Calculated properties

Compound	Space group	Functional	Remark	Highest phonon wavenumber at q = 0 (without LO–TO splitting) [cm-1]	experiment
Au2GaZr	No. 139	DFT-PBEsol	without LO-TO splitting	175	-
HgI	No. 139	optB88-vdW	without LO-TO splitting	199	highest zone-centre phonon 194 cm⁻¹ (Raman and infrared spectroscopy)
YScIn2N4	I-4m2	DFT-PBEsol	without LO-TO splitting	525	-
Al3CuTi	No. 156	DFT-HSE06	without LO-TO splitting	368	-